Ca3MoO6 (space group R3, no. 146) | r²SCAN | E_form -2.91 eV per atom
tellurium(IV) oxide (space group P2_12_12_1, no. 19) | r2SCAN+rVV10 | E_form -1.12 eV per atom; vs measured: TeO2 (P41212): formation enthalpy -323.3 kJ/mol (298 K, Barin thermochemical tables)
ZnBeTe2 (space group P-4m2, no. 115) | r²SCAN | E_form -0.50 eV per atom
Cu11Au7Si2 (space group C2/m) | r²SCAN | E_form -0.03 eV per atom
Pd2GaSn3 (space group I-42d, no. 122) | r²SCAN | E_form -0.35 eV per atom
Bi4PtTe3 (space group R-3m) | r2SCAN+D4 | E_form -0.25 eV per atom
RbKHf6Ti9C12O6 (space group P312, no. 149) | GGA-PBEsol | E_form -1.53 eV per atom
ZnAlPSe (space group P3m1, no. 156) | r2SCAN+rVV10 | E_form -0.76 eV per atom
BaBi4Ti4O15 (space group Cm) | r²SCAN | E_form -2.52 eV per atom
Ti2HgH (space group P4/nmm, no. 129) | r²SCAN | E_form -0.21 eV per atom
LiIn (space group Pm-3m, no. 221) | r²SCAN | E_form -0.34 eV per atom
Hg2Au11In11Se24 (space group P2) | HSEsol | E_form -0.41 eV per atom